[r2SCAN] GdRh2 (Fd-3m): calculated band gap = 0.00 eV
[r2SCAN] Ni3TeI5 (P31m, #157): calculated band gap = 0.21 eV
[HSEsol] LiGaGeS4 (I-4): calculated band gap = 3.91 eV
[HSE06] KSi2BS6 (C2, #5): calculated band gap = 2.53 eV
[HSE06] MoTeSe (P3m1, #156): calculated band gap = 0.46 eV
[r2SCAN] intermetallic Sr5Tl3 (I4/mcm, #140): calculated band gap = 0.00 eV
[r²SCAN+rVV10] thallium mercury oxide Tl2HgO2 (C2/m, #12): calculated band gap = 1.41 eV
[r2SCAN] YHfTaO6 (C2/c): calculated band gap = 3.87 eV
[HSE06] barium calcium tungsten oxide Ba2CaWO6 (R-3, #148): calculated band gap = 4.36 eV; vs experimental value: Ba2CaWO6 (I4/m): optical gap = 3.6 eV (at room temperature, from the onset of optical absorption)
[HSE06] CaSiS3 (P212121, #19): calculated band gap = 3.81 eV
[PBE0] BeCO3 (Ama2, #40): calculated band gap = 8.86 eV
[HSE06] half-Heusler LiMgBi: calculated band gap = 0.69 eV; vs experimental value: band gap = 0.4 eV (antifluorite type)
[PBE] Y2CoAlO6 (P21/c): calculated band gap = 1.15 eV
[HSE06] cesium rhenium fluoride CsReF8 (P4/nmm, #129): calculated band gap = 3.70 eV
[r2SCAN] cesium potassium yttrium fluoride CsK2YF6 (F-43m, #216): calculated band gap = 7.07 eV
[HSE06] ZrAuGa (F-43m): calculated band gap = 0.91 eV